crystal; symmetry; system; method; remark; result; experiment
MgLaAu₄Zn₂; R-3m; -; DFT-PBEsol; -; lowest optical phonon at the zone centre (negative if imaginary) 49.27 cm⁻¹; -
Mg₈Pt₂Bi₃; Cmmm; (1 0 0) facet, 13.4 Å film; DFT-r2SCAN; -; calculated band gap 0.00 eV; -
MoFe₄; I4/m; (1 0 1) facet, 7.9 Å film; EAM (force field); -; surface energy 1.94 J/m2; -
ordered Hf₀.₅Ti₁.₅MoC₂N; C2; -; DFT-PBEsol; doubtful: the cell and its end members may not have kept one structure; energy of mixing from Hf2MoC2N and Ti2MoC2N in the Imm2 structure 9.348 meV/atom; -
ordered Zr₂Ga₀.₅Al₀.₅; P4/mcc; neutral Al monovacancy (VAl), 24-atom cell, from the pure elements; DFT-HSE06; doubtful: it includes the strain energy of another functional's geometry; formation energy 2.38 eV; -
scheelite LaNbO₄; -; Al-on-Nb substitution (AlNb), 1 in 8; DFT-r2SCAN; -; substitution energy 5.57 eV; -
Th₃N₄; R-3m; neutral Th monovacancy (VTh) (6-fold site), 28-atom cell; DFT-r2SCAN; doubtful; calculated widest gap near the Fermi level 1.725 eV; undoped Th3N4 (R-3m): band gap = 1.7 eV
Nb₄Mn₃Fe; Pmmm; neutral antisite Nb on the Mn sublattice (NbMn) (site 1 of 2), 32-atom cell; DFT-r2SCAN; -; "density of states within about 0.4 eV of the Fermi level 0.587 states/eV per atom; spin polarisation near the Fermi level 22.10 %; net spin moment of the cell 3.851 μB; largest spin moment on one atom 1.646 μB"; -
Zr₂Ni₂In; Cmmm; (1 1 0) facet, 15.0 Å film; DFT (LDA); -; density of states within about 0.2 eV of the Fermi level 0.875 states/eV per atom; -
Sc3RuPd2; P4/mmm; neutral Pd vacancy, 24-atom cell, from the pure elements; DFT-r2SCAN; -; formation energy 2.27 eV; -
SnPtGe; F-43m; (1 1 0) facet, 11.0 Å film; DFT-PBEsol; doubtful; density of states within about 0.2 eV of the Fermi level 0.441 states/eV per atom; -
ordered In₀.₅Ga₀.₅P₀.₂₅Sb₀.₇₅; R-3m; neutral antisite Ga on the Sb sublattice (GaSb) (next to 6 Ga), 32-atom cell; DFT (LDA); -; density of states within about 0.4 eV of the Fermi level 0.469 states/eV per atom; -
Pb7S5Se2; C2/m; Sn substituting for Pb (site 1 of 4), 1 in 21; SG4; doubtful: it includes the strain energy of another functional's geometry; substitution energy 0.20 eV; -
Ti₂NbGe₂; P4/mbm; neutral Nb monovacancy (VNb), 40-atom cell; DFT-r2SCAN; -; "mean outward shift of the defect site's first shell of neighbours -0.074 Å; largest shift of a host atom 0.132 Å"; -
Fe3Pd13; Amm2; -; HSEsol; -; "density of states within about 0.4 eV of the Fermi level 0.427 states/eV per atom; spin polarisation near the Fermi level -50.83 %; largest spin moment on one atom 3.818 μB"; -
In₂Al₂NP₃; P3m1; (11-20) facet, 5.8 Å film; DFT-HSE06; -; calculated band gap 1.90 eV; -
NaAuTe; P6₃/mmc; Zn-on-Au substitution (ZnAu), 1 in 8; DFT-PBEsol; -; calculated gap between filled and empty levels 0.000 eV; -
K3ScTa2O9; P-3m1; -; HSE12s; -; "elastic constant C33 255.9 GPa; elastic constant C44 111.5 GPa; Poisson's ratio (Hill average) 0.256"; -
Hf₆NO; P-31c; S-on-N substitution (SN), 1 in 4; DFT-HSE06; -; density of states within about 0.4 eV of the Fermi level 0.391 states/eV per atom; -
sphalerite ZnTe; -; Ir-on-Zn substitution (IrZn), 1 in 16; SOGGA; -; "net spin moment of the cell 2.993 μB; largest spin moment on one atom 1.351 μB"; -
SrNi2F6; P-31m; Fe substituting for Ni, 1 in 6; DFT-r2SCAN; -; "net spin moment of the cell 14 μB; largest spin moment on one atom 3.604 μB"; -
Sr₃Al₂Hf₃O₁₂; R3; neutral O monovacancy (VO) (site 3 of 4), 40-atom cell; DFT-r2SCAN; -; "mean outward shift of the defect site's first shell of neighbours -0.031 Å; largest shift of a host atom 0.114 Å"; -
TiAu₂Zn₂; Cmcm; -; DFT-r2SCAN; -; volume 15.8 Å³/atom; -
CaZn₂Sn₂; P4/nmm; neutral antisite Sn on the Ca sublattice (SnCa), 30-atom cell, from the pure elements; DFT-HSE06; doubtful: it includes the strain energy of another functional's geometry; formation energy 2.62 eV; -
MnNi₅; Cmmm; (1 0 0) facet, 5.2 Å film; DFT-HSE06; -; magnetic moment 1.38 μB/atom; -
VRuMo2O10; P4; -; DFT-PBEsol; -; "density of states within about 0.4 eV of the Fermi level 0.230 states/eV per atom; spin polarisation near the Fermi level 43.88 %; largest spin moment on one atom 0.436 μB"; -
Sc₂MnTeO₈; Cmmm; Se-on-Te substitution (SeTe), 1 in 4; DFT-HSE06; -; substitution energy 2.68 eV; -
ZnHfN₂; R-3m; (11-20) facet, 9.9 Å film; LAK; -; calculated smallest direct gap 2.031 eV; -
LaCu₂F₆; C2/m; (1 1 0) facet, 3.7 Å film; DFT-r2SCAN; -; largest spin moment on one atom 0.428 μB; -
Tl₂ReBr₆; C2/m; isolated sheet, 1 layer; vdW-DF2; not the ground state; largest spin moment on one atom 2.277 μB; -
In3Te4; R-3m; Cr substituting for In (site 1 of 2), 1 in 12; DFT-r2SCAN; -; "density of states within about 0.4 eV of the Fermi level 0.257 states/eV per atom; spin polarisation near the Fermi level 15.11 %; net spin moment of the cell 4.113 μB; largest spin moment on one atom 3.731 μB"; -
Ti₂TaRu₃; Cmmm; -; DFT-PBEsol; -; density of states within about 0.2 eV of the Fermi level 0.640 states/eV per atom; -